Computed values

ordered Ba0.5Sr0.5Pt5 (P6/mmm)
functional: MACE-MPA-0 (machine-learned potential)
bulk modulus B0: 161 GPa

Hf3S4 (hafnium sulfide) (C2/m)
functional: PET-MAD-S 1.6 (machine-learned potential)
bulk modulus B0: 101 GPa

Nb4C4N (Cm)
functional: PET-OMat-S (machine-learned potential)
bulk modulus B0: 226 GPa

Pd2TeSe3 (P21)
functional: DFT-PBE
bulk modulus B0: 20 GPa

InAlGaB5N8 (Pm)
functional: PET-OMAD-S (machine-learned potential)
bulk modulus B0: 232 GPa

ordered Sn0.875Ge0.125 (P-43m)
functional: DFT-PBE
bulk modulus B0: 38 GPa

Ga4ScAlN6 (gallium scandium aluminum nitride) (Cm)
functional: DFT-PBE
bulk modulus B0: 167 GPa

Sn3SiGe3C (R3m)
functional: PET-OMat-S (machine-learned potential)
bulk modulus B0: 60 GPa

intermetallic TiTaAl4 (Amm2)
functional: PET-OMAD-S (machine-learned potential)
bulk modulus B0: 122 GPa

Si6C3Sn2Ge (Cm)
functional: DFT-PBE
bulk modulus B0: 99 GPa

YSc2In2N5 (yttrium scandium indium nitride) (C2/m)
functional: SevenNet-l3i5+D3(BJ) (machine-learned potential)
bulk modulus B0: 181 GPa

rock-salt scandium mononitride
functional: DFT-PBE
bulk modulus B0: 199 GPa
lab value: bulk modulus 221 GPa (powder, synchrotron XRD in a diamond anvil cell to 53.9 GPa)

Sn3CaSeS3 (P4/mmm)
functional: MACE-MPA-0+D3(BJ) (machine-learned potential)
bulk modulus B0: 58 GPa

Cd2AsPSe6 (R3)
functional: r²SCAN+D3(BJ)
bulk modulus B0: 28 GPa

TlYbSSe (R3m)
functional: PET-OMat-S (machine-learned potential)
remark: doubtful: it relaxed to a cell whose proportions differ from the given one's by over 8%
bulk modulus B0: 41 GPa

Mo3Al (Immm)
functional: SevenNet-l3i5 (machine-learned potential)
bulk modulus B0: 215 GPa